Simulation summary

Q: What does optB88-vdW give for monoclinic As$_4$S$_3$Te$_3$ (C2/m)?
A: The E$_{form}$ is -0.08 eV per atom.

Task: estimate the GGA-PBE result for trigonal Pb$_2$CGe (P3m1).
Answer: V/N 25.7 Å^3/atom

Q: What does PET-MAD-S 1.6+D3(BJ) (machine-learned potential) give for Ge3SiO8 (P2/m) (+2% biaxial strain in the (100) plane, other dimensions held)?
A: The ΔE vs. the undeformed cell is 13.76 meV/atom and the half-trace of the in-plane stress tensor (compression negative) is 11.96 GPa.

Q: What does optB88-vdW give for tetragonal OsTcO$_6$ (P4/mmm)?
A: The theoretical electronic band gap is 0.00 eV.

Q: What does GGA-PBE give for orthorhombic tungsten trioxide (WO$_3$) (Cmcm) (remark: doubtful)?
A: The electron effective mass m* is 0.29 m₀.
In the lab, WO3 (P21/c) shows an electron mass of 0.9 m_e (298 K, approximate value).

Task: estimate the r2SCAN+rVV10 result for orthorhombic Ge$_2$SbTe$_2$I$_3$ (Cmcm).
Answer: density of states within about 0.4 eV of the Fermi energy 0.125 states/eV per atom

Q: What does rVV10 give for trigonal SnGeSbGaTe$_5$ (P3m1)?
A: The E$_{form}$ is -0.16 eV per atom.

Task: estimate the GFN1-xTB (tight binding) result for orthorhombic boron nitride (BN) (Fmm2) (-1.2% isotropic strain within the (010) plane).
Answer: V/N 9.1 Å^3/atom
Measurements on unstrained BN (F-43m) find a volume of 5.91 Å³/atom (diffraction).

Q: What does GGA-PBEsol give for orthorhombic GeSiCSn (Pmn2$_1$)?
A: The density of states within about 0.2 eV of the Fermi energy is 0.286 states/eV per atom.

Q: What does DFT-LDA give for WC-type niobium nitride (-0.5% isotropic strain within the (0001) plane)?
A: The lowest optical phonon frequency at Γ (imaginary shown as negative) is 541.0 cm-1.

Q: What does PET-OMat-S (machine-learned potential) give for 3C-gallium phosphide?
A: The polycrystalline shear modulus in the Voigt-Reuss-Hill approximation is 49.59 GPa, the E$_{VRH}$ is 122.0 GPa, the c$_{11}$ is 121.9 GPa, the c$_{12}$ is 51.75 GPa, the c$_{44}$ is 62.53 GPa and the ν$_H$ is 0.230.
In experiments on it, the shear modulus is 56.5 GPa, the Young's modulus is 140 GPa, the C11 is 141.2 GPa (zincblende, single crystal, 300 K, n-type, 1-8e16 cm-3), the C12 is 63 GPa (293 K), the C44 is 70.47 GPa (single crystal, 300 K) and the Poisson's ratio is 0.31 (single crystal).

Task: estimate the PW91 result for orthorhombic MoWO$_5$ (Amm2).
Answer: density of states within about 0.2 eV of the Fermi energy 0.289 states/eV per atom

Q: What does LAK give for mitrofanovite Pt$_3$Te$_4$ (R$\bar{3}$m) (+0.8% isotropic strain within the (0001) plane)?
A: The density of states within about 0.2 eV of the Fermi energy is 0.306 states/eV per atom.

Q: What does GGA-PBEsol give for LuYZrTa (Pmm2) (-1.5% biaxial strain in the (001) plane)?
A: The density of states within about 0.2 eV of the Fermi energy is 1.044 states/eV per atom, the Fermi velocity averaged over the Fermi surface is 2.515 10⁵ m/s, the ΔE vs. the undeformed cell is 5.542 meV/atom and the half-trace of the in-plane stress tensor (compression negative) is -2.182 GPa.

Q: What does PET-OMat-S (machine-learned potential) give for K2MgHfO4 (C2/m) (+2% uniaxial strain along [001])?
A: The V/N is 14.1 Å^3/atom.

Q: What does GGA-PBE give for monoclinic Zn$_3$Sb$_2$O$_8$ (C2/c)?
A: The average of the 4 shortest interatomic distances from the Sb site is 1.910 angstrom.

Task: estimate the GGA-PBE result for monoclinic AuAgSb$_3$ (C2).
Answer: V/N 26.0 Å^3/atom

Q: What does GGA-PBE give for trigonal AuSbSeTe (P3m1)?
A: The lowest optical phonon frequency at Γ (imaginary shown as negative) is 29.90 cm-1.

Q: What does r²SCAN give for 4H-silicon carbide (P6$_3$mc) (ε_[0001] = +1%, uniaxial)?
A: The hole effective mass m$_h$* harmonically averaged over directions is 0.678 m₀, the ΔE vs. the undeformed cell is 1.793 meV/atom and the stress along the uniaxial loading direction (positive for tension) is 5.547 GPa.
In the lab, unstrained SiC (4H, P63mc) shows a hole mass of 1 m_e (300 K).

Task: estimate the PET-OMat-S (machine-learned potential) result for tetragonal La$_2$NiZnSb$_4$ (P$\bar{4}$m2) (at 4 GPa).
Answer: V/N 23.8 Å^3/atom

Q: What does r²SCAN give for monoclinic Cd$_3$ZnS$_3$Se (Pm) (ε_[010] = +2.25%, uniaxial)?
A: The lattice parameter along the a axis is 6.685 angstrom, the b-axis lattice constant is 4.212 angstrom, the c-axis length is 7.068 angstrom, the ρ$_{calc}$ is 4.821 g cm⁻³, the average distance from each atom to its closest neighbor is 2.460 angstrom and the shortest center-to-vertex distance in the Cd coordination polyhedron is 2.538 angstrom.

Q: What does GGA-PBEsol give for tetragonal BaMnSn$_2$ (I4/mmm)?
A: The ρ$_{calc}$ is 6.092 g cm⁻³, the average distance from each atom to its closest neighbor is 2.971 angstrom, the lattice parameter along the a axis is 4.401 angstrom, the c-axis length is 24.19 angstrom and the average of the 4 shortest interatomic distances from the Sn site is 2.878 angstrom.

Task: estimate the SevenNet-0 (machine-learned potential) result for Pb2BiTaO6 (Amm2) (+1.6% biaxial strain in the (001) plane).
Answer: ΔE vs. the undeformed cell 2.989 meV/atom and half-trace of the in-plane stress tensor (compression negative) 1.688 GPa

Task: estimate the GFN1-xTB (tight binding) result for GeSi3 (P2/m) (-2.4% biaxial strain in the (100) plane).
Answer: lowest optical phonon frequency at Γ (imaginary shown as negative) 65.42 cm-1